Calculated properties

crystal, space group, functional, remark, result, lab value
Ca2CuO2Br2, I4/mmm, r2SCAN, -, theoretical least direct gap 1.21 eV, -
Cs2ZnCl2F2, Pnma, r²SCAN+rVV10, -, theoretical least direct gap 5.25 eV, -
Ag2SrGeSe4, I222, HSE06, -, theoretical least direct gap 0.85 eV, -
UO3, P212121, HSE06, -, theoretical least direct gap 3.81 eV, UO3 (P21): band gap 2.17 eV (experimental value quoted from Idriss)
orthorhombic LiTlCl2, Cmcm, HSE06, -, theoretical least direct gap 4.64 eV, -
Li3AgTe2, Pn-3m, HSE06, -, theoretical least direct gap 1.85 eV, -
monoclinic LiFe2F7, C2/c, PBE+U, -, theoretical least direct gap 3.39 eV, -
tetragonal LaOI, P4/nmm, HSE06, -, theoretical least direct gap 4.70 eV, "band gap 4.82 eV (powder, diffuse reflectance)"
cubic K3VS4, I-43m, HSE06, -, theoretical least direct gap 2.48 eV, -
tetragonal NaMn2SbTe, I4mm, r2SCAN, -, theoretical least direct gap 1.25 eV, -
orthorhombic Ba2Mn3FeSb4, Cmme, r2SCAN, -, theoretical least direct gap 0.44 eV, -
KBaBiCl6, Pc, HSE06, -, theoretical least direct gap 4.87 eV, -
tetragonal Lu2WO6, P42/mnm, PBE, -, theoretical least direct gap 2.71 eV, -
monoclinic V4HO5, C2, HSE06, -, theoretical least direct gap 1.32 eV; density 4.73 g/cm³, -
tetragonal LiSrGaAs2, I-4m2, HSE06, -, theoretical least direct gap 0.96 eV, -
rhombohedral Rb3GdCl6, R-3c, r²SCAN+rVV10, -, theoretical least direct gap 4.47 eV, -
Pd3BrCl5, P-1, HSE06, -, theoretical least direct gap 2.14 eV, -
monoclinic Li2BaCdAs2, P2/m, HSE06, -, theoretical least direct gap 1.10 eV, -
hexagonal RbTaSe3, P63mc, HSE06, -, theoretical least direct gap 0.25 eV; theoretical band gap with spin-orbit coupling 0.30 eV, -
BaPdS2, Cmcm, PBE, -, theoretical least direct gap 0.38 eV, -
orthorhombic Li6AsTeI, Cmcm, HSE06, -, theoretical least direct gap 2.57 eV, -
orthorhombic UTiO5, Pma2, r²SCAN+rVV10, -, theoretical least direct gap 1.30 eV, -
hexagonal BaPbHgF6, P-6, PBE0, -, theoretical least direct gap 5.41 eV; density 7.96 g/cm³, -
orthorhombic Rb4Cr2I7Br2, Cmm2, r²SCAN+U, -, theoretical least direct gap 0.85 eV, -
tetragonal LiAgF4, I4/mcm, HSE06, -, theoretical least direct gap 3.18 eV, -
tetragonal RbBaCuC4, I4mm, r2SCAN, -, theoretical least direct gap 2.49 eV, -
Cs3KZnSe3, P31c, HSE06, -, theoretical least direct gap 3.00 eV, -
tetragonal Dy2O2Te, I4/mmm, PBE, 4f levels left out, theoretical least direct gap 2.15 eV, -
rhombohedral KNi2Te3, R-3m, PBE, -, theoretical least direct gap 0.12 eV, -
monoclinic Li2C2O4, P21/c, HSE06, -, theoretical least direct gap 5.30 eV, -
Cs2MgAs2, Cmcm, HSEsol, -, theoretical least direct gap 0.87 eV; density 4.09 g/cm³; energy above competing phases 188 meV/atom, -
KLiB2O3F2, R32, HSE06, -, theoretical least direct gap 7.89 eV, -